Calculated properties

Compound; Space group; System; Method; Remark; Result; experimental value
SrPdGa; P6̄2m; -; r2SCAN; doubtful: the k-mesh, or the interpolation on it, may be too coarse; "a 7.346 Å; lattice parameter c 4.278 Å"; -
Zr₄NiPtGe₂Si₂; Cm; -; PBEsol; -; bulk modulus K 165 GPa; -
Nb3VS10; Pm; -; LDA; doubtful: it includes the strain energy of another functional's geometry; formation energy from the elements -0.68 eV/atom; -
W2Ru3Ir3; Pm; neutral W-on-Ir antisite (site 1 of 3), 32-atom cell, from the pure elements; r2SCAN+D3(BJ)-ATM; doubtful: it includes the strain energy of another functional's geometry; formation energy 1.58 eV; -
PbSi7C2; Cm; -; r2SCAN; -; atomic volume 17.4 Å^3/atom; -
CaBi₂S₄; -; neutral vacancy on the bismuth sublattice (V_{Bi}) in a sheet, 28-site supercell; r2SCAN+D3(BJ)-ATM; doubtful; electron affinity 5.43 eV; -
Ti₃Co; Imm2; (100) surface plane, film thickness 8.6 Å; HSE06; doubtful: it includes the strain energy of another functional's geometry; specific surface energy 2.27 J/m²; -
Y₂Cu₄AlGe₃; P4̄m2; indium incorporated on the aluminum sublattice (In_{Al}), sublattice concentration 1/4; r2SCAN; -; "a 4.014 Å; lattice parameter c 10.44 Å; average of the 4 shortest interatomic distances from the doping site 2.570 Å; per-atom volume change ΔV/V_0 1.249 %"; -
Mg2Si; Pnma; (010) surface, 8.3 Å film; HSE06; doubtful; computed lowest direct bandgap 0.307 eV; bulk Mg2Si (Fm-3m): smallest direct gap = 2.17 eV (roughly, at 77 K, by reflectivity)
Li₈N₂Te; I4₁md; phosphorus incorporated on the tellurium sublattice (P_{Te}), sublattice concentration 1/4; DD-r2SCANH; -; computed occupied-unoccupied gap 0.000 eV; -
TiVN; P4/nmm; (100) surface, 7.5 Å film; r2SCAN; -; "mean nearest-neighbor separation 1.981 Å; distance between the top and bottom atomic planes of the slab 6.128 Å; smallest interatomic separation 1.889 Å"; -
Zn₂SnGeAs₄; I4̄; (100) surface plane, film thickness 8.6 Å; PBEsol; -; specific surface energy 0.84 J/m²; -
BaMgAsF; -; (100) film, about 11 Å thick (on the ordered crystal's own axes), with P for the outermost As; r2SCAN; -; IP 3.81 eV; -
Hf4GeC2Bi; P-6m2; (11-20) surface, 5.0 Å film; r2SCAN; -; "mean nearest-neighbor separation 2.340 Å; distance between the top and bottom atomic planes of the slab 4.371 Å; smallest interatomic separation 2.124 Å"; -
lithium niobate-type MgTiO₃; -; sodium incorporated on the magnesium sublattice (Na_{Mg}), sublattice concentration 1/8; HSE06; -; "computed widest gap in the density of states around E_F 4.453 eV; computed occupied-unoccupied gap 0.294 eV; total spin moment per cell 1 Bohr magnetons; maximum local spin moment 0.196 Bohr magnetons"; undoped MgTiO3 (R-3): band gap = 3.7 eV (298 K)
Ba₃Al₄; Immm; (010) surface plane, film thickness 12.7 Å; r2SCAN; -; E_vac − E_F 2.68 eV; -
WMo9Ge6; C2; Nb substituting for Mo (6-fold site), 1 in 18; r2SCAN+rVV10+SOC; -; DOS near E_F (about ±0.4 eV) 0.622 states/eV per atom; -
Pd₆Sn₂P; P31m; -; r2SCAN; -; DOS near E_F (about ±0.4 eV) 0.264 states/eV per atom; -
Mo2S3Te; P-3m1; -; LDA; -; computed occupied-unoccupied gap 0.141 eV; -
HfTiVSe₆; -; neutral vacancy on the selenium sublattice (v_{Se}) (next to 2 Hf and 1 Ti) in a sheet, 27-site supercell; r2SCAN; -; "height difference Δz between the highest and lowest atoms 3.221 Å; mean radial shift ⟨Δr⟩ of the defect's first neighbours (negative if inward) 0.299 Å; maximum atomic displacement in the host lattice 0.355 Å"; -
Mg5ZnGa2; P63/mmc; -; PBEsol; -; DOS near E_F (about ±0.4 eV) 0.283 states/eV per atom; -
LaYBiTe; R3m; -; PET-MAD-S 1.6 (machine-learned potential); without LO-TO splitting; highest-frequency Γ mode without LO–TO splitting 141 cm^-1; -
c-Zr3N4; I-43d; -; mBJ; -; "computed widest gap in the density of states around E_F 1.203 eV; computed occupied-unoccupied gap 1.203 eV"; "band gap = 1.6 eV (cubic Th3P4 type, direct; spectroscopy combined with theory, soft X-ray spectroscopy)"
ScO2; C2/m; (010) surface, 5.0 Å film; MACE-MPA-0 (machine-learned potential); -; specific surface energy 1.30 J/m²; -